hexagonal Sb2Te [P-3m1] (+2% biaxial strain in the (0001) plane) was studied in rVV10, where its DOS near EF (about ±0.2 eV) equals 0.053 states/eV per atom, its strain-induced change in total energy equals 5.529 meV atom⁻¹ and its ⟨σ∥⟩ (tension positive) equals 1.319 GPa. half-Heusler BiRhZr was studied in r²SCAN, where its E_form equals -0.8 eV/atom. Within GGA-PBEsol, In3Rh5PdGd3 [Imm2, #44] is found to have an E_form of -0.7 eV/atom. Within r²SCAN, Na2LaScSeS3 [Pm] is found to have a theoretical Eg (direct) of 2.257 eV. Within r²SCAN, In4AgCu [P4/mmm, #123] is found to have a volumetric mass density of 7.805 g/cm^3, a mean NN distance of 2.760 Å, a cell parameter a of 4.523 Å, a cell parameter along the c axis of 6.559 Å and an average nearest-neighbor distance at the 8-coordinate Cu site of 2.742 Å. Within PET-OMat-S+D3(BJ) (machine-learned potential), CdRbSbCl6 [P312, #149] is found to have a G_VRH of 4.63 GPa, a Hill-averaged Young's modulus of 12.60 GPa, an elastic stiffness constant C11 of 30.12 GPa, an elastic stiffness constant C12 of 20.98 GPa, an elastic stiffness constant C13 of 11.76 GPa and an elastic stiffness constant C33 of 12.06 GPa. CdNaRbTe2 [I-4m2, #119] was studied in GGA-PBEsol, where its ΘD (elastic) equals 137.5 K. Within r²SCAN, Co3Ge [I4/mmm] (remark: doubtful) is found to have a net spin moment of 1.0 Bohr magnetons per atom. Within r²SCAN, CsZn4P3 [P4/mmm] is found to have a volume of 21 A^3/atom. In experiments on it, the volume is 21.56 Å³/atom (200 K, diffraction). ordered Ba0.25Sr0.75O2 [Immm, #71] was studied in r2SCAN+D3(BJ) (remark: doubtful: it includes the strain energy of another functional's geometry), where its E_form equals -2.1 eV/atom. CuMgP [F-43m, #216] was studied in RPA@r2SCAN, where its E_form equals -0.5 eV/atom. Within r2SCAN+rVV10, ZrRuBr6 [P31m] is found to have a lowest zone-center optical phonon frequency (negative if imaginary) of 46.97 cm-1. Within SG4, ordered Zn0.5Cd0.5PbP1.5As0.5 [P1, #1] (remark: doubtful: it includes the strain energy of another functional's geometry) is found to have an E_form of 0.1 eV/atom. Within r²SCAN, ordered ZrMoAl0.75Ga0.25 [Amm2, #38] (+1.2% biaxial strain in the (001) plane) is found to have a cell parameter a of 5.467 Å, a unit-cell edge length b of 5.467 Å, a cell parameter along the c axis of 14.79 Å, a volumetric mass density of 6.759 g/cm^3, a mean NN distance of 2.756 Å and a shortest Ga nearest-neighbour distance of 2.739 Å. LuRhPt [Imma] was studied in r²SCAN, where its volumetric mass density equals 14.94 g/cm^3, its mean NN distance equals 2.794 Å, its cell parameter a equals 5.274 Å, its unit-cell edge length b equals 5.314 Å, its cell parameter along the c axis equals 7.506 Å and its average nearest-neighbor distance at the 16-coordinate Lu site equals 3.141 Å. ordered Sb2Se0.5Te2.5 [C2/m, #12] was studied in HSE, where its theoretical bandgap equals 0.0 eV.